the (0001) alpha-gallium(III) oxide surface (4.5 Å film) was studied in HSE06@PBE, where its E_vac − E_VBM equals 7.47 eV. Within DFT-PBEsol, the (10-10) surface of 4H-SiC in P63mc (5.3 Å film, hydrogen-capped) is found to have an E_vac − E_VBM of 5.09 eV. the (10-10) wurtzite zinc oxide surface in P63mc (11.2 Å film) was studied in PBE+rVV10L, where its E_vac − E_VBM equals 5.80 eV. In the lab, it shows an ionisation energy of 8 eV ((10-10) face). A S dopant on a Te site (S_Te) (next to 1 Bi and 2 Sb) in a sheet of BiSbTe3 (1 in 12) was studied in DFT-PBE (remark: doubtful), where its E_vac − E_VBM equals 5.36 eV. Within DFT (LDA), a sheet of LuTlAsCl in R3m (4 layers) (remark: doubtful) is found to have an E_vac − E_VBM of 5.24 eV. Within HSE06@PBE, a 2D sheet of ordered InSe0.5S0.5 in P21/m (1 layer) is found to have an E_vac − E_VBM of 6.04 eV. A sheet of WSeTe in P63mc (2 layers) was studied in DFT-r2SCAN (remark: doubtful), where its E_vac − E_VBM equals 5.49 eV. Within rSCAN, the (110) tetragonal lithium metaborate surface (7.4 Å film) is found to have an E_vac − E_VBM of 6.90 eV. the (100) BaZnAsF surface in P4/nmm (6.3 Å film) was studied in PBE+D3(BJ), where its E_vac − E_VBM equals 3.45 eV. Within DFT-PBE, the (100) RbO surface in Immm (10.4 Å film) is found to have an E_vac − E_VBM of 1.98 eV. Within DFT-PBE, the (100) surface of ZrO2 in P42/nmc (7.1 Å film) is found to have an E_vac − E_VBM of 5.67 eV. the (11-20) ilmenite-type sodium bismuthate surface (5.6 Å film) was studied in DFT-PBEsol, where its E_vac − E_VBM equals 6.62 eV.